DFT results

GGA-PBEsol predicts that Ti3Pt (Pm-3n, #223) has a volume of 15.4 Å³/atom. In experiments on Ti3Pt (Pm-3n), the volume is 15.91 Å³/atom (diffraction).
HSEsol gives Fe2C (Pnnm, #58) a calculated band gap of 0.00 eV.
r²SCAN gives LiMgYAg (I-4m2, #119) (3 + 3 superlattice) a volume of 21.8 Å³/atom.
r²SCAN gives ZrCrV4C2 (C2/m, #12) (2 + 2 superlattice) an energy of formation of -0.25 eV/atom.
GGA-PBEsol predicts that LiPd4In (F-43m, #216) has a volume of 16.5 Å³/atom.
PET-OMat-S (machine-learned potential) predicts that CsNaZn2AsP (P4mm, #99) (1 + 1 superlattice) has a bulk modulus of 24 GPa.
r2SCAN+rVV10 gives Nb6CoRh (P-4m2, #115) (2 + 2 superlattice) a density of states within about 0.4 eV of the Fermi level of 0.859 states/eV per atom.
rSCAN predicts that ordered RuSi0.5Ge0.5 (R-3m, #166) (4 + 4 superlattice) (remark: doubtful: it includes the strain energy of another functional's geometry) has an energy of formation of -0.41 eV/atom.
GGA-PBEsol predicts that ordered Mo1.5W1.5Si (R32, #155) (1 + 1 superlattice) has a volume of 14.5 Å³/atom.
r²SCAN gives ScNbCN (P-3m1, #164) (4 + 4 superlattice) a volume of 11.3 Å³/atom.
mBEEF predicts that TiCo2As2 (P-3m1) (remark: doubtful: it includes the strain energy of another functional's geometry) has an energy of formation of -0.47 eV/atom.
HSE06+D3(BJ) gives HfZrTi2Te8 (P2/m, #10) (2 + 2 superlattice) (remark: doubtful: it includes the strain energy of another functional's geometry) an energy of formation of -0.88 eV/atom.
GGA-PBEsol gives ordered Pd2Te0.5S0.5 (P-6m2, #187) (1 + 1 superlattice) an energy of formation of -0.16 eV/atom.
HSEsol predicts that CrHfCN (Pmma, #51) (2 + 2 superlattice) has a calculated band gap of 0.00 eV.
PET-MAD-S 1.6 (machine-learned potential) predicts that K2Na2PoTe (P4mm, #99) (1 + 1 superlattice) has an elastic Debye temperature of 165.6 K.
SCAN gives Ti8CoIr (P4/m, #83) (1 + 1 superlattice) (remark: doubtful: it includes the strain energy of another functional's geometry) an energy of formation of -0.34 eV/atom.